Calculated properties

Crystal	Symmetry	System	Method	Remark	Result	expt.
Bi₃Cu₂Ge₂P	C2	-	SOGGA	doubtful: it includes the strain energy of another functional's geometry	ΔE_f 0.21 eV per atom	-
strontium zirconium titanium oxide (Sr₃ZrTi₂O₉)	P3̄m1	-	PBEsol	-	theoretical min. direct gap 2.398 eV	-
strontium oxide (SrO₄)	P2/m	in the unit cell of CaO₄	r²SCAN+D3(BJ)	-	theoretical bandgap energy 0.00 eV	-
Mo₂RuCo intermetallic	P4/mmm	-	r2SCAN	-	electronic density of states near the Fermi level (within about 0.2 eV) 0.825 states/eV per atom; avg. Fermi velocity v_F 5.277 10⁵ m/s; Voigt–Reuss–Hill shear modulus 121.3 GPa; VRH Young's modulus 318.7 GPa; C11 368.3 GPa; C12 265.1 GPa	-
Co₃Mo₂Al intermetallic	P4/mmm	-	HSE06	-	ΔE_f 0.18 eV per atom	-
CrRu₃ intermetallic	Pm3̄m	uniaxial [001] strain of +2.4%	r2SCAN	-	theoretical bandgap energy 0.00 eV	-
Mn4CoAl5	P4/mmm	+1% biaxial strain in the (001) plane, other dimensions held	r2SCAN	-	reflectivity at 589 nm 48.46 %; refractive index at 589 nm 2.700; extinction coefficient κ (λ = 589 nm) 2.695; refractive index at 193 nm 1.985; extinction coefficient κ (λ = 193 nm) 2.346	-
B19 MoRh	Pmma	+2.4% strain along [100], no Poisson relaxation	vdW-DF-cx	-	electronic density of states near the Fermi level (within about 0.2 eV) 0.807 states/eV per atom; avg. Fermi velocity v_F 5.055 10⁵ m/s	-
CoBiO	R-3m	-	SevenNet-0 (machine-learned potential)	-	Voigt–Reuss–Hill shear modulus 5.35 GPa; VRH Young's modulus 15.20 GPa; C11 77.89 GPa; C12 70.86 GPa; C13 9.48 GPa; C33 27.76 GPa	-
indium zirconium chloride (In₂ZrCl₆)	P3̄1m	under 3 GPa pressure	rev-vdW-DF2	-	theoretical bandgap energy 1.62 eV	-
TiReFe₄ intermetallic	F4̄3m	-	r2SCAN	-	theoretical density 9.830 g/cm³; average nearest-neighbour interatomic distance 2.526 Å; lattice parameter a 6.761 Å; average distance from the Re site to its 16 nearest neighbors 2.834 Å	-
neptunium cobalt germanide (NpCo₂Ge₂)	I4/mmm	-	PBEsol	doubtful	net magnetic moment μ 0.81 μB/atom	-
PbN3Cl	P21/m	-	PBEsol	doubtful	orientationally averaged effective hole mass (harmonic average) 0.786 m0	-
Rh₃PtCu₄ intermetallic	P2/m	under 4 GPa pressure	BLYP	-	electronic density of states near the Fermi level (within about 0.2 eV) 0.852 states/eV per atom	-
Mg4LaAl3	P4/mmm	-	PET-OMat-S (machine-learned potential)	without LO-TO splitting	highest-frequency Γ mode without LO–TO splitting 390 1/cm	-
UPt₂In intermetallic	Fm3̄m	-	PBEsol	not the ground state	net magnetic moment μ 0.41 μB/atom	-
Ag₂CdGeSTe₃	Cm	Cm configuration, 50% heteroatomic pairs	LDA	doubtful: it includes the strain energy of another functional's geometry	energy difference ΔE with respect to the P1 arrangement having 67% dissimilar-atom pairs 4.876 meV atom⁻¹	-
Ti2MoGe2	P4/mbm	-	HSE06	doubtful	C11 -514.7 GPa; C12 1002 GPa	-
MoIr₃ intermetallic	P6₃/mmc	uniaxial [11̄00] strain of -1.5%	PBEsol	-	mean atomic volume 14.1 Å³ per atom	unstrained MoIr3 (P63/mmc): volume = 14.29 Å³/atom (diffraction)
CePt₄In intermetallic	F4̄3m	+2% equibiaxial strain in (001)	HSE06	-	mean atomic volume 18.5 Å³ per atom	-
MgTaRuCu intermetallic	F4̄3m	-	MACE-MPA-0 (machine-learned potential)	-	incompressibility 161 GPa	-
TiIr intermetallic	Pmma	-	vdW-DF3-opt2	-	electronic density of states near the Fermi level (within about 0.4 eV) 0.822 states/eV per atom	-
CoAsS	Pmn21	-	r2SCAN	-	optical transition energy (median) 3.103 eV	-
manganese iron boride (MnFeB₈)	P2/m	-	r2SCAN	-	incompressibility 283 GPa	-